r2SCAN+rVV10 gives tetragonal AgAlS2 (silver aluminium sulfide) (#115) a net magnetization of 0.0 μB per atom.

When LaGaO3 (Pnma) is measured, the band gap is 4.4 eV. HSE06 predicts that orthorhombic LaGaO3 (Pnma) has a calculated band-gap energy of 5.5 eV.

r2SCAN+rVV10 predicts that Cs3Pd6In2Sn4 (P-3m1) has a volume per atom of 34 A^3/atom.

r²SCAN predicts that monoclinic Cu2BeSiTe4 (#7) has an optical dielectric constant calculated with r2SCAN of 9.94.

HSE06 predicts that KGaBr4 (R3c) has a calculated band-gap energy of 4.9 eV.

r²SCAN gives the (101) facet of monoclinic Sn(PO4)(OH)·H2O (#14) a surface energy of 0.3 J m-2.

Experimentally, BaSnO3 (Pm-3m) has a band gap of 3.0 eV and a smallest direct gap of 3.57 eV (cubic perovskite, single crystal, 300 K, STEM-EELS). QSGW with the vertex predicts that cubic barium stannate has a vertex-corrected QSGW band gap of 3.85 eV and a minimum direct band gap from QSGW with vertex corrections of 4.24 eV.

an estimate of Ce³⁺'s light (r2SCAN+U ΔSCF and a learned potential's force constants, scaled to measurement) predicts that tetragonal BaMg2Ga2N4 (#83) has an estimated Ce³⁺ 5d–4f photoluminescence (PL) energy of 2.17 eV.

r²SCAN predicts that monoclinic Ti2BN (#8) has a shear modulus of 168 GPa and a Young's modulus (Y) of 407 GPa.

r²SCAN gives Ti2GeSi3 (C2) a shear modulus of 114 GPa and a Young's modulus (Y) of 269 GPa.

r²SCAN gives the (10-10) surface of Cu2Th3S7 (P63) a surface energy of 0.8 J m-2.

r2SCAN+rVV10 predicts that hexagonal KVCl3 (#194) has a largest atomic magnetic moment of 2.35 μB, a magnetic polarization J of 0.00 T and an energy gain of the FM state over the most stable alternative spin configuration of -178.3 meV per magnetic atom.

r²SCAN predicts that monoclinic Ce2ZrO6 (#15) has a shear modulus of 43 GPa and a Young's modulus (Y) of 117 GPa.

r²SCAN predicts that Pb2TeO6 (P312) has a shear modulus of 36 GPa and a Young's modulus (Y) of 95 GPa.

HSE06+D3 predicts that CdZnTe2 (Pna21) has a net magnetization of 0.0 μB per atom.

r2SCAN+rVV10 predicts that Ga2WN4 (I-4) has a net magnetization of 0.0 μB per atom.